We ran r²SCANh on Ir1 Nb1 O32 Sr16 Ti6 (P-1, no. 2) and found that its computed band-gap energy (incl. SOC) is 1.61 eV and its signed distance to the hull of all other phases (positive above) is -3 meV/atom.
We ran HSE on CuInMo2O8 (C2/m) and found that its computed band-gap energy (incl. SOC) is 3.61 eV.
We ran HSEsol on Cd23 Mg6 Se30 Sn1 (P1, no. 1) and found that its computed band-gap energy (incl. SOC) is 0.94 eV, its density is 5.21 g cm⁻³ and its signed distance to the hull of all other phases (positive above) is 25 meV/atom.
Measurements on LiNb0.25Ta0.75O3 (alloy, R3c) find a band gap of 4.18 eV (diffuse reflectance). When Li4 Nb1 O12 Ta3 (R3, no. 146) is calculated with HSE, the computed band-gap energy (incl. SOC) is 5.13 eV.
When B1 F24 P7 Pt2 (Pm, no. 6) is calculated with HSE06+D3, the computed band-gap energy (incl. SOC) is 3.76 eV, the density is 3.13 g cm⁻³ and the signed distance to the hull of all other phases (positive above) is 68 meV/atom.
We ran HSE on Mg17 Mo6 O36 Ru1 (P1, no. 1) and found that its computed band-gap energy (incl. SOC) is 1.60 eV, its density is 4.42 g cm⁻³ and its signed distance to the hull of all other phases (positive above) is 78 meV/atom.
When Cr3Ti2WO16 (P-1) is calculated with HSE, the computed band-gap energy (incl. SOC) is 2.96 eV.
We ran HSE on Be7HgPo8 (C2) and found that its computed band-gap energy (incl. SOC) is 0.90 eV.
We ran HSE on O3 Sn1 Zr1 (P21/c, no. 14) and found that its computed band-gap energy (incl. SOC) is 3.00 eV and its signed distance to the hull of all other phases (positive above) is 53 meV/atom.
When Ca1 Hf6 Li18 Mg2 N24 Zr6 (C2/m, no. 12) is calculated with HSE, the computed band-gap energy (incl. SOC) is 2.00 eV.
We ran HSE on B8 Ce1 In7 O24 (R-3, no. 148) and found that its computed band-gap energy (incl. SOC) is 2.43 eV.
We ran r²SCANh on La9Ta2PoO21 (P1) and found that its computed band-gap energy (incl. SOC) is 1.90 eV, its density is 7.09 g cm⁻³ and its signed distance to the hull of all other phases (positive above) is 12 meV/atom.
When Al2 Li1 Mg2 Na1 Te8 Zn2 (P-4, no. 81) is calculated with HSE, the computed band-gap energy (incl. SOC) is 2.44 eV.
We ran HSE on Ba7 O24 Pb6 Sr1 Ti2 (R3, no. 146) and found that its computed band-gap energy (incl. SOC) is 1.89 eV, its density is 7.85 g cm⁻³ and its signed distance to the hull of all other phases (positive above) is 28 meV/atom.
When Hf32O15N32 (P1) is calculated with HSE, the computed band-gap energy (incl. SOC) is 1.73 eV.
We ran HSEsol on Cd24 Mg5 Se30 Sn1 (C2, no. 5) and found that its computed band-gap energy (incl. SOC) is 0.89 eV.
When C12 Ge1 Si11 (Pmc21, no. 26) is calculated with HSE, the computed band-gap energy (incl. SOC) is 2.95 eV.
When In16 Mo8 O47 Se1 (Pm, no. 6) is calculated with r²SCANh, the computed band-gap energy (incl. SOC) is 1.07 eV, the density is 6.36 g cm⁻³ and the signed distance to the hull of all other phases (positive above) is 91 meV/atom.
We ran r²SCANh on Ge1 O32 Sn8 Zn15 (C2/m, no. 12) and found that its computed band-gap energy (incl. SOC) is 1.10 eV, its density is 6.41 g cm⁻³ and its signed distance to the hull of all other phases (positive above) is 66 meV/atom.
We ran HSE on Cr1 Hg1 Mo6 N28 Si14 (P-6, no. 174) and found that its computed band-gap energy (incl. SOC) is 1.94 eV.
We ran HSE06+D3 on H4 In3 O8 Tl1 (P-1, no. 2) and found that its computed band-gap energy (incl. SOC) is 2.77 eV, its density is 7.10 g cm⁻³ and its signed distance to the hull of all other phases (positive above) is 19 meV/atom.
We ran r²SCANh on Sr4Ag6HgCd(AsO4)6 (P1) and found that its computed band-gap energy (incl. SOC) is 2.11 eV, its density is 5.79 g cm⁻³ and its signed distance to the hull of all other phases (positive above) is 29 meV/atom.
When Ba16 Hg1 O24 Pt7 (Amm2, no. 38) is calculated with HSE, the computed band-gap energy (incl. SOC) is 1.39 eV, the density is 8.09 g cm⁻³ and the signed distance to the hull of all other phases (positive above) is 14 meV/atom.
When Au1 S2 Tl1 (P4212, no. 90) is calculated with HSE, the computed band-gap energy (incl. SOC) is 0.71 eV, the density is 7.34 g cm⁻³ and the signed distance to the hull of all other phases (positive above) is 41 meV/atom.
We ran r²SCANh on Pb1 Pt35 S36 (Pmm2, no. 25) and found that its computed band-gap energy (incl. SOC) is 1.08 eV, its density is 10.04 g cm⁻³ and its signed distance to the hull of all other phases (positive above) is 18 meV/atom.
We ran HSE on Ba1 Hf15 O31 (P1, no. 1) and found that its computed band-gap energy (incl. SOC) is 4.91 eV.
We ran HSE on Cs4 N8 Ta3 V1 (P-4, no. 81) and found that its computed band-gap energy (incl. SOC) is 2.39 eV.
When Bi7 Hf1 O48 Pd1 Sc7 Sr16 (P-1, no. 2) is calculated with r²SCANh, the computed band-gap energy (incl. SOC) is 2.45 eV, the density is 6.46 g cm⁻³ and the signed distance to the hull of all other phases (positive above) is 12 meV/atom.
We ran HSE on O32 Sb2 Sn23 Sr7 (P1, no. 1) and found that its computed band-gap energy (incl. SOC) is 1.33 eV, its density is 5.63 g cm⁻³ and its signed distance to the hull of all other phases (positive above) is 123 meV/atom.
We ran HSEsol on Ba24AuIn16P31 (P1) and found that its computed band-gap energy (incl. SOC) is 0.83 eV, its density is 4.95 g cm⁻³ and its signed distance to the hull of all other phases (positive above) is 23 meV/atom.
We ran HSE on Mg2 O12 Te3 Zn1 (Pbcn, no. 60) and found that its computed band-gap energy (incl. SOC) is 3.78 eV, its density is 5.56 g cm⁻³ and its signed distance to the hull of all other phases (positive above) is 30 meV/atom.
When Ag12 S18 Sn1 Ti5 (P21, no. 4) is calculated with HSE, the computed band-gap energy (incl. SOC) is 1.24 eV.